First-principles data

1. InGaAs2 (space group P3m1): vdW-DF2 volume per atom 29.5 Å^3/atom
2. MgSnO3 (space group R3c), at 5 GPa: DFT-LDA volume per atom 10.6 Å^3/atom
3. LaPbAlNbO6 (space group P4/nmm): r²SCAN+rVV10 volume per atom 12.1 Å^3/atom
4. hafnium diselenide (space group No. 137): PET-OMAD-S (machine-learned potential) volume per atom 23.1 Å^3/atom
5. HfOsSi (space group No. 189): PET-OMat-S (machine-learned potential) volume per atom 15.8 Å^3/atom
6. Mg2Zn5O7 (space group No. 160), -0.5% biaxial strain in the (10-10) plane: MACE-MPA-0+D3(BJ) (machine-learned potential) volume per atom 12.0 Å^3/atom
7. TaV2MoO6 (space group No. 146), +1% uniaxial strain along [0001]: DFT (PBE) volume per atom 10.6 Å^3/atom
8. MoSeTe (space group P3m1), -0.75% biaxial strain in the (0001) plane: PET-OMat-S+D3(BJ) (machine-learned potential) volume per atom 21.7 Å^3/atom
9. Zr2CN (space group P4/mmm), +2.4% biaxial strain in the (001) plane: DFT (PBE) volume per atom 13.1 Å^3/atom
10. Nb3Mo3PtAl (space group No. 25), -0.75% biaxial strain in the (100) plane: PET-MAD-S 1.6 (machine-learned potential) volume per atom 16.1 Å^3/atom
11. Ni4GeSi3 (space group No. 146), -1% biaxial strain in the (11-20) plane: MACE-MPA-0 (machine-learned potential) volume per atom 11.5 Å^3/atom
12. cesium dichloroiodide (space group No. 166): DFT (PBEsol) volume per atom 34.3 Å^3/atom; vs measured: volume 35.27 Å³/atom (diffraction)
13. SrIBr (space group P4/nmm), at 1.5 GPa: DFT (PBE) volume per atom 37.1 Å^3/atom
14. cesium lead iodide (space group No. 221): DFT (PBE) volume per atom 52.8 Å^3/atom; vs measured: CsPbI3 (Pnma): volume 47.46 Å³/atom (295 K, diffraction)
15. LiPd2Si (space group Fm-3m): rSCAN volume per atom 13.0 Å^3/atom
16. W4Se5Te3 (space group P3m1), -0.75% biaxial strain in the (0001) plane: PBE+D3(BJ) volume per atom 21.2 Å^3/atom